Experiment gives TiO2 (Pbcn) a band gap of 3.18 eV (powder, nanostructure, valence-loss EELS and UV-VIS diffuse reflectance). Within GGA-PBEsol, Ti-site Co in TiO2-II (12.5% Co-doped) (remark: doubtful) is found to have a computed widest DOS gap near the Fermi level EF of 0.616 eV.
Within TPSS, the (010) surface plane of Pb3SSe2 (P21/m) (4.3 Å slab) is found to have an E_vac − E_VBM of 4.76 eV.
Within MACE-MPA-0 (machine-learned potential), a neutral vacancy on the Si sublattice (site 3 of 4) in Sn2Si2Ge3 (P1) (42-atom supercell, referenced to the pure elements) is found to have a ΔEf of 1.95 eV.
A sheet of Zr2Se3Te (C2/m) (1 layer) was studied in rVV10, where its work function Φ equals 5.15 eV.
Experimentally, AuKI4 (P21/c) has a volume of 38.89 Å³/atom (diffraction). AuKI4 (P21/c) was studied in r²SCAN, where its average volume per atom equals 40.9 A^3/atom.
Within GGA-PBEsol, Ag3AuGa3 (Amm2) is found to have an average volume per atom of 16.8 A^3/atom.
CuGe2As3 (Imm2) was studied in LDA, where its D(E) averaged from about 0.2 eV below to about 0.2 eV above EF equals 0.122 states/eV per atom.
Within GGA-PBEsol, a (010) film of AuAg4Sn (about 9 Å thick (on the ordered crystal's own axes), with In for the outermost Sn) is found to have an average nearest-neighbour interatomic distance of 2.778 Å, a geometric thickness (center to center of the outermost atoms) of 7.743 Å and a shortest interatomic distance between a substituted site and the remainder of the film of 2.848 Å.
Within GGA-PBEsol, Ga-site Ni in L12 GaFe3 (1-in-8 replacement) is found to have a D(E) averaged from about 0.4 eV below to about 0.4 eV above EF of 0.862 states/eV per atom, a spin polarisation of the electronic states near the Fermi level of -4.32 %, a cell spin magnetic moment of 54.12 Bohr magnetons and a highest spin moment of any atom of 2.294 Bohr magnetons.
Within EAM (force field), the (10-11) surface plane of Ag6Pt7 (R-3m) (13.5 Å slab) is found to have a surface energy σ of 1.65 J m-2.
AgBF5 (P4/n) was studied in optB86b-vdW, where its computed electronic band gap equals 0.00 eV.
Within r²SCAN, the (101) surface of CoPd4Al5 (P4/mmm) (8.7 Å film) (remark: doubtful) is found to have a work function Φ of 4.19 eV.
Within N12, a neutral La vacancy in La2PoH4 (R-3m) (49-atom cell, from the pure elements) (remark: doubtful: it includes the strain energy of another functional's geometry) is found to have a ΔEf of 6.13 eV.
Ge-site Pb in Co5Ge3 (P63/mcm) (1-in-12 replacement) was studied in HSE (remark: doubtful: it includes the strain energy of another functional's geometry), where its substitution energy E_sub equals 1.25 eV.
The (101) surface of Hf4CuP (P4/mcc) (4.0 Å film) was studied in HSE, where its D(E) averaged from about 0.2 eV below to about 0.2 eV above EF equals 0.696 states/eV per atom.
Within r2SCAN+D3(BJ), Zn substituting for Cu in CuAu-ordered CuAlSe2 (P-4m2) (1 in 8) is found to have a highest spin moment of any atom of 0.064 Bohr magnetons.
Al5Ta4 (I4/mmm) was studied in GGA-PBEsol, where its softest optical mode frequency at q = 0 (negative if unstable) equals 115.1 cm^-1.
Within vdW-DF2, the (010) surface plane of AlIn4As3Sb2 (Cm) (8.7 Å slab) is found to have an E_vac − E_VBM of 5.10 eV.
Within HSE12s, Ti (R-3m) is found to have a D(E) averaged from about 0.2 eV below to about 0.2 eV above EF of 0.747 states/eV per atom and an average vF of 3.645 10⁵ m/s.
Within HSE, Al-site Pb in Al2CoFe4 (R-3m) (1-in-8 replacement) is found to have a D(E) averaged from about 0.4 eV below to about 0.4 eV above EF of 0.364 states/eV per atom, a spin polarisation of the electronic states near the Fermi level of -40.47 %, a cell spin magnetic moment of 48.38 Bohr magnetons and a highest spin moment of any atom of 2.985 Bohr magnetons.
The (100) surface plane of TaInO4 (Cmmm) (6.8 Å slab) was studied in HISS, where its E_vac − E_CBM equals 5.37 eV.
The (10-10) surface plane of InTi2N MAX phase (13.2 Å slab) was studied in GGA-PBEsol, where its work function Φ equals 3.64 eV.
The (110) surface of V3PdCu (I4mm) (6.4 Å film) was studied in PBEsol+DMFT, where its highest long-lived on-site d-electron moment in the paramagnetic (PM) phase equals 0.705 Bohr magnetons, its largest unscreened (instantaneous) d-shell local moment equals 2.143 Bohr magnetons and its effective mass enhancement equals 1.508.
The (100) surface plane of Au2YMg2 (I4/mmm) (6.1 Å slab) was studied in GGA-PBEsol, where its work function Φ equals 3.67 eV.
Within HSEsol+SOC, the (010) surface plane of BiLaO2Se (P21/m) (8.1 Å slab) is found to have an E_vac − E_CBM of 2.12 eV.
Within HSE06+BSE, the (110) surface plane of BSi2As (I-42d) (3.6 Å slab) is found to have an electron–hole binding energy of the lowest direct excitonic state of 0.616 eV.
SnBePAs (I212121) was studied in HSE, where its computed widest DOS gap near the Fermi level EF equals 1.409 eV and its computed energy gap between occupied and unoccupied states equals 1.409 eV.
Within mBEEF, the (100) surface of HfNi2Cu (I4/mmm) (7.5 Å film) is found to have a D(E) averaged from about 0.2 eV below to about 0.2 eV above EF of 0.823 states/eV per atom.
Within HSE, a (100)-cut slab of CuAgW (approximately 11 Å thick, with Au on the outermost Ag sites) is found to have a computed electronic band gap of 0.00 eV.
Within r2SCAN+SOC, In-site Al in InRhRuHf (F-43m) (1-in-8 replacement) (remark: doubtful: it includes the strain energy of another functional's geometry) is found to have a substitution energy E_sub of -1.05 eV.
TaHf2Si2 (P4/mbm) was studied in PET-OMat-S (machine-learned potential), where its elastic stiffness coefficient c44 equals 122.8 GPa, its Poisson's ratio (Voigt–Reuss–Hill average) equals 0.238, its longitudinal acoustic velocity (polycrystalline average) equals 5.184 km/s, its polycrystalline transverse sound velocity equals 3.040 km/s and its θD from elastic constants equals 388.1 K.
Within HSE, Sb-site Sn in double perovskite YBa2SbO6 (1-in-4 replacement) is found to have a computed widest DOS gap near the Fermi level EF of 5.335 eV, a computed energy gap between occupied and unoccupied states of 0.000 eV and a highest spin moment of any atom of 0.068 Bohr magnetons.